DFT results

As measured, Al (Fm-3m) has a plasma energy of 14.9 eV and a product of resistivity and mean free path of 7.6 10⁻¹⁶ Ω m² (single crystal, by Fuchs' model, residual resistivity against thickness). Calculations on aluminum with rSCAN yield a density of states within about 0.2 eV of the Fermi level of 0.350 states/eV per atom, a mean Fermi velocity of 15.36 10⁵ m/s, a Drude plasma energy (mean over directions) of 12.36 eV and a resistivity times mean free path, ρλ (mean over directions) of 5.309 10⁻¹⁶ Ω m².